With PET-OMAD-S (machine-learned potential), we obtain for Ta2CN (No. 123) an average volume per atom of 10.7 Å^3/atom.
With PET-OMat-S (machine-learned potential), we obtain for SiGe (No. 51) an average volume per atom of 21.9 Å^3/atom.
With r2SCAN+SOC, we obtain for ThB12 (No. 225) an average volume per atom of 8.4 Å^3/atom.
With SevenNet-l3i5 (machine-learned potential), we obtain for TlCsI2 (No. 164) an average volume per atom of 51.5 Å^3/atom.
In the lab, LaSi (Pnma) shows a volume of 25.16 Å³/atom (diffraction). Calculations on FeB-type LaSi (No. 62) with SevenNet-l3i5 (machine-learned potential) yield an average volume per atom of 25.6 Å^3/atom.
Experiment gives SiC (F-43m) a volume of 10.35 Å³/atom (diffraction). Calculations on 3C-SiC with MEAM (force field) yield an average volume per atom of 10.4 Å^3/atom.
With PET-OMAD-S+D3(BJ) (machine-learned potential), we obtain for phenacite-type Ge3N4 an average volume per atom of 12.2 Å^3/atom.
Calculations on Co3MnB4 (No. 6) with PBEsol yield an average volume per atom of 7.7 Å^3/atom.
Calculations on Pt2GeSi (No. 51) with PBE yield an average volume per atom of 15.6 Å^3/atom.
With PBE+D3, we obtain for Ga3AlN4 (No. 215) an average volume per atom of 11.6 Å^3/atom.
Calculations on Sn2Ba2Na3KO8 (No. 1) with PBEsol yield an average volume per atom of 16.0 Å^3/atom.
With PBE+D3(BJ), we obtain for InBiTe3 (No. 12) an average volume per atom of 32.1 Å^3/atom.
Calculations on IrRu (No. 12) with PET-MAD-S 1.6 (machine-learned potential) yield an average volume per atom of 13.9 Å^3/atom.
Calculations on Sn2Hg2CaSr3 (No. 115) with PBE yield an average volume per atom of 32.0 Å^3/atom.
With PBEsol, we obtain for Mo3W2 (No. 12) an average volume per atom of 15.4 Å^3/atom.
With rVV10, we obtain for PtOS (No. 156) an average volume per atom of 14.8 Å^3/atom.